Simulation summary

According to r2SCANh, monoclinic LaCuS$_{2}$ [P2$_{1}$/c, monoclinic] has a magnetic moment per atom of 0.00 μB/atom. Experimentally, Sm2O3 (C2/m) has a density of 7.43 g/cm³ (monoclinic). At the DFT-PBEsol level, monoclinic Sm$_{2}$O$_{3}$ shows a volumetric mass density of 7.89 g cm⁻³. At the DFT-r2SCAN level, tetragonal LiTiF$_{4}$ [I4$_{1}$/a, tetragonal] shows a largest site-resolved magnetic moment of 0.77 μ_B, a net magnetization of 0.20 T and an energetic preference for ferromagnetism over the lowest-lying alternative ordering of 2 meV per magnetic atom. At the r2SCAN+U level, monoclinic Ti$_{7}$O$_{9}$ [C2/m, monoclinic] shows a largest site-resolved magnetic moment of 1.07 μ_B, a net magnetization of 0.00 T and a magnitude of the spin polarization at the Fermi level of 0.0 %. According to DFT-r2SCAN, cubic NbRhPb [F$\bar{4}$3m, cubic] has an average volume per atom of 20.4 Å³/atom. According to DFT-r2SCAN, hexagonal BaCdSi [P6$_{3}$/mmc, hexagonal] has a formation energy from the elements of -0.44 eV/atom. Experimentally, NbN (B1, Fm-3m) has a superconducting temperature of 15.7 K. At the isotropic Eliashberg theory in PBEsol level, δ′-NbN [P63/mmc] shows a superconducting critical temperature T$_{c}$ from the isotropic Eliashberg equations of 0.0 K. According to DFT-r2SCAN, hexagonal Pr$_{3}$Tm$_{3}$AuBi$_{2}$ [P$\bar{6}$2m, hexagonal] (remark: 4f moments left out) has a largest site-resolved magnetic moment of 0.39 μ_B, a net magnetization of 0.21 T, a magnitude of the spin polarization at the Fermi level of 42 % and an energetic preference for ferromagnetism over the lowest-lying alternative ordering of 25.3 meV per magnetic atom. At the DFT-r2SCAN level, tetragonal EuPd$_{2}$AuP [P4/nmm, tetragonal] shows a formation energy from the elements of -0.82 eV/atom. At the r2SCAN+D4 level, triclinic C$_{6}$O$_{2}$N$_{4}$S$_{2}$ [P$\bar{1}$, triclinic] shows a volumetric mass density of 1.99 g cm⁻³ and a signed distance to the hull of all other phases (positive above) of 350 meV atom⁻¹. According to DFT-HSE06, CaTh2I6 [C2/m] has a theoretical electronic band gap of 0.81 eV. According to DFT-PBE, hexagonal NaAu$_{3}$Ga$_{2}$ [P6/mmm, hexagonal] has a magnetic moment per atom of 0.00 μB/atom. According to DFT-r2SCAN, rhombohedral CsSbCl$_{6}$ [R$\bar{3}$, rhombohedral] has an average volume per atom of 30.8 Å³/atom. At the DFT-r2SCAN level, cubic GdTaOs$_{2}$ [Fm$\bar{3}$m, cubic] shows a rigidity modulus of 83.5 GPa and a modulus of elasticity in tension of 221 GPa. According to DFT-r2SCAN, cubic VMoRe$_{2}$ [Fm$\bar{3}$m, cubic] (spin polarisation off) has a rigidity modulus of 148 GPa and a modulus of elasticity in tension of 383 GPa. According to DFT-r2SCAN, trigonal Li$_{3}$Bi [P3m1, trigonal] has an average volume per atom of 19.9 Å³/atom. According to G0W0 with the Bethe-Salpeter equation (from r2SCAN), monoclinic K$_{2}$BeICl$_{3}$ [P2$_{1}$, monoclinic] has a theoretical E$_{g}$^opt (G0W0+BSE) of 6.31 eV, a G0W0-BSE energy of the first direct exciton of 6.34 eV and a theoretical E$_{b}$ of the optical-gap exciton of 1.01 eV. According to DFT-HSE06, Cs2Sn2S5 [C2] has a theoretical electronic band gap of 2.92 eV. According to DFT-r2SCAN, monoclinic RbHP$_{2}$O$_{6}$ [Cc, monoclinic] has an average volume per atom of 9.3 Å³/atom. According to r2SCAN+rVV10, tetragonal Sr$_{2}$Cu$_{2}$PdO$_{4}$Cl$_{2}$ [I4/mmm, tetragonal] has a B$_{0}$ of 66 GPa. Measurements on Ag3Sb (Pmm2) find a volume of 18.69 Å³/atom (diffraction). According to DFT-r2SCAN, cubic Ag$_{3}$Sb [Fm$\bar{3}$m, cubic] has an average volume per atom of 19.8 Å³/atom. At the r2SCAN+rVV10 level, orthorhombic SrAl$_{4}$Te$_{7}$ [Pmn2$_{1}$, orthorhombic] shows a formation energy from the elements of -0.74 eV/atom. At the DFT-r2SCAN level, orthorhombic Zr$_{3}$BiN [Cmcm, orthorhombic] shows a formation energy from the elements of -1.01 eV/atom. According to PBEsol+DMFT at 600 K with a fixed double counting, orthorhombic V$_{2}$SbTe [Pmm2, orthorhombic] (double counting: fixed, kelvin: 600) has a magnetic-ion contribution to the states at the poorer edge of the DMFT gap (0 if there is no gap or a wide band sets it) of 0.0 %.